First-principles data

CsCdBiBr6 (space group P312, No. 149), Hg on the Cd site, on 1 of 6 sublattice sites; HSE12; calculated widest gap near the Fermi level: 4.059 eV; calculated gap between filled and empty levels: 4.059 eV
β′-lithium nickel phosphate; HSE06 hybrid DFT; calculated widest gap near the Fermi level: 4.851 eV; calculated gap between filled and empty levels: 4.851 eV; largest spin moment on one atom: 1.763 μB; vs lab value: LiNiPO4 (Pnma): optical gap 5.1 eV (powder, main absorption edge in diffuse reflectance), ordered moment 2.2 μB (for Ni, give or take 0.2, at 5 K, by neutron diffraction, on a single crystal)
SrGeO3 (strontium germanate) (space group Pm-3m, No. 221), Ta on the Sr site, on 1 of 8 sublattice sites; r²SCAN+SOC; calculated widest gap near the Fermi level: 1.107 eV; calculated gap between filled and empty levels: 0.000 eV; vs lab value: undoped SrGeO3 (cubic perovskite, Pm-3m): band gap 2.7 eV
Zr2Sn2S7Se (space group P3m1, No. 156); r²SCAN+D3(BJ); calculated widest gap near the Fermi level: 1.022 eV; calculated gap between filled and empty levels: 1.022 eV
beta-tellurium trioxide, B on the Te site, on 1 of 8 sublattice sites; DD-r²SCANH; calculated widest gap near the Fermi level: 2.307 eV; calculated gap between filled and empty levels: 2.307 eV; net spin moment of the cell: 1 μB; largest spin moment on one atom: 0.434 μB; vs lab value: undoped TeO3 (R-3c): optical gap 3.1 eV (at an unstated temperature, by diffuse reflectance)
ilmenite magnesium titanate; TPSSh; calculated widest gap near the Fermi level: 4.745 eV; calculated gap between filled and empty levels: 4.745 eV; vs lab value: band gap 3.7 eV (298 K)
ordered ZnS0.5Se0.5 (space group Cm, No. 8); HSE06 hybrid DFT; calculated widest gap near the Fermi level: 2.653 eV; calculated gap between filled and empty levels: 2.653 eV
Cu2MnGeS4 (space group Pmn21), neutral Cu-on-Ge antisite, 32-atom cell; HSE06 hybrid DFT; calculated widest gap near the Fermi level: 1.069 eV; calculated gap between filled and empty levels: 0.000 eV; net spin moment of the cell: 17 μB; largest spin moment on one atom: 4.404 μB; vs lab value: undoped Cu2MnGeS4 (Pmn21): band gap 2.21 eV